Calculated properties

* ScRh3 [Pm-3m]: PET-OMat (a learned potential that was trained on PBE), at its own relaxed structure and not DFT's volume 15.1 Å³/atom; vs experimental value: volume 14.81 Å³/atom (diffraction)
* B6P [R-3m]: r2SCAN0 volume 8.6 Å³/atom
* orthorhombic GaLiSe₂ [Pna2₁, No. 33]: HSE06 hybrid DFT volume 23.5 Å³/atom; vs experimental value: volume 22.98 Å³/atom (diffraction)
* CdCl2-type NiI₂: r2SCAN meta-GGA volume 30.9 Å³/atom
* spinel Fe₂GeO₄: PBE+D3 (remark: D3 may have made this false) volume 10.6 Å³/atom; vs experimental value: volume 10.63 Å³/atom (diffraction)
* monoclinic CdP₄ [P2₁/c, No. 14]: HSE06 hybrid DFT volume 20.6 Å³/atom; vs experimental value: volume 20.67 Å³/atom (diffraction)
* monoclinic Ca₄LaO₁₀B₃ [Cm, No. 8]: r2SCAN meta-GGA volume 12.9 Å³/atom; vs experimental value: volume 13.01 Å³/atom (diffraction)
* monoclinic In₂Na₂GeS₆ [Cc, No. 9]: B3LYP volume 27.3 Å³/atom; vs experimental value: volume 25.07 Å³/atom (293 K, diffraction)
* Rb(H2SeO3)(HSeO3) [P212121]: rVV10 volume 13.7 Å³/atom; vs experimental value: volume 13.74 Å³/atom (diffraction)
* zinc-blende CdS: LAK volume 26.5 Å³/atom; vs experimental value: volume 24.81 Å³/atom (diffraction)
* cubic TaYBa₂O₆ [Fm3̄m, No. 225]: HSE06 hybrid DFT volume 15.0 Å³/atom
* tetragonal InCsCl₃ [I4/m, No. 87]: B3LYP volume 36.1 Å³/atom
* B20 FeGe [P213]: DFT-LDA volume 11.7 Å³/atom; vs experimental value: volume 12.89 Å³/atom (diffraction)
* hcp Dy [P63/mmc]: vdW-DF2 volume 33.2 Å³/atom; vs experimental value: volume 31.53 Å³/atom (49 K, diffraction)
* MnGa4 [Im-3m]: MS2 volume 17.0 Å³/atom
* Heusler MnRh₂Ge [Fm3̄m, No. 225]: revTPSS volume 13.4 Å³/atom